Simulation summary

The neutral Ga vacancy in ordered In0.75Ga0.25As (Pmm2) (relative to the pure elements, supercell of 32 atoms) was studied in vdW-DF-cx (remark: doubtful: it includes the strain energy of another functional's geometry), where its energy of formation equals 3.08 eV. A Zr-on-Ta substitution (site 2 of 2) in Ta2ScLuO8 (P2) (site fraction 1/4) was studied in mBJ, where its net spin magnetic moment per cell equals 1 μ_B and its largest local magnetic moment (spin contribution) equals 0.399 μ_B. Within MS1, a (0001) thin film of Rh2Sc3 (~11 Å thick, outermost Sc replaced by Lu) is found to have an electronic density of states near the Fermi level (within about 0.2 eV) of 0.720 states/eV per atom. Within DFT (PBEsol), Ba2YTaO6 (I4/m) is found to have a V/N of 14.8 Å³/atom. the BiCuO3 (001) surface (P2_1/c) (4.2 Å slab) was studied in PBEsol+U, where its CBM depth below vacuum equals 5.06 eV. Within HSE06 hybrid DFT, I substituting for Se in AgAl3As2Se2 (P-4m2) (25% I) is found to have a calculated widest DOS gap near the Fermi level EF of 0.640 eV and a calculated ε(lowest unoccupied) − ε(highest occupied) of 0.000 eV. Within r2SCAN meta-GGA, Pd substituting for Pt (10-fold site) in YScPt2 (P21/m) (1 in 16) is found to have a lattice parameter a of 5.741 Å, a lattice constant b of 4.534 Å, a cell length c of 6.544 Å, an average distance from the dopant site to its 10 nearest neighbors of 2.959 Å and a change in cell volume per atom of -0.058 %. A Bi-on-Hf substitution in orthorhombic perovskite HfSrO3 (Pnma) (site fraction 1/8) was studied in r2SCAN meta-GGA (remark: doubtful), where its substitution energy E_sub equals 9.17 eV. Fe4HfMg (F-43m) was studied in DFT-LDA, where its electronic density of states near the Fermi level (within about 0.4 eV) equals 0.876 states/eV per atom, its spin polarization around the Fermi energy equals 2.54 % and its largest local magnetic moment (spin contribution) equals 1.437 μ_B. Within DFT-LDA, BaSe2 (C2/c) is found to have a V/N of 30.9 Å³/atom. Experimentally, it has a volume of 33.10 Å³/atom (diffraction). The neutral F vacancy (site 2 of 2) in RbH4VO2F4 (C2/c) (24-atom host supercell) was studied in DFT (PBEsol), where its net spin magnetic moment per cell equals 5 μ_B and its largest local magnetic moment (spin contribution) equals 2.003 μ_B. An As-on-Te substitution in ZnRb2Te2 (Ibam) (site fraction 1/12) was studied in r2SCAN+rVV10, where its net spin magnetic moment per cell equals 1 μ_B and its largest local magnetic moment (spin contribution) equals 0.424 μ_B. Within r2SCAN+SOC, AlAuTi (F-43m) (remark: doubtful: it includes the strain energy of another functional's geometry) is found to have a formation energy per atom of -0.57 eV atom⁻¹. Zr4N5 (I4/m) was studied in OFR2, where its calculated Eg equals 0.00 eV. Within r2SCAN meta-GGA, the AlInSc2N4 (110) surface (P4/mmm) (11.1 Å slab) is found to have a CBM depth below vacuum of 3.17 eV. Within DFT (PBEsol), Fe5B2Ge (I4/mcm) is found to have a net magnetization of 1.05 μB/atom. Within DFT-LDA, the InSc2N3 (001) surface (Cmcm) (6.8 Å slab) is found to have a CBM depth below vacuum of 3.01 eV. Within PET-OMat-S (machine-learned potential), a Te-on-Sb substitution in Mn2SrSb2 (P-3m1) (site fraction 1/12) is found to have a substitution energy E_sub of -0.61 eV. Within SevenNet-l3i5 (machine-learned potential), Ru2NiPtAl4 (Cmmm) is found to have an E_mix (ref. RuPtAl2 and RuNiAl2, both P4/mmm) of -4.642 meV/atom. the InPt3Rh (001) surface (Cmcm) (5.9 Å slab) was studied in HSE12 (remark: doubtful), where its electronic density of states near the Fermi level (within about 0.2 eV) equals 0.500 states/eV per atom. the WV9 (010) surface (P2_1/m) (6.3 Å slab) was studied in r2SCAN meta-GGA, where its work function equals 4.89 eV. the SmAsTe (010) surface (Pnma) (8.1 Å slab) was studied in DFT (PBEsol), where its mean NN distance equals 2.778 Å, its separation of the film's two opposite outermost atomic planes equals 6.696 Å and its minimum nearest-neighbour distance equals 2.498 Å. The (110) surface of Cu3AsSe4 (Pmn21) (10.1 Å film) was studied in GAM (remark: doubtful: it includes the strain energy of another functional's geometry), where its surface energy equals 0.19 J m-2. Within HISS, the ZnSrO2 (100) surface (Pna2_1) (9.4 Å slab) is found to have a CBM depth below vacuum of 1.05 eV.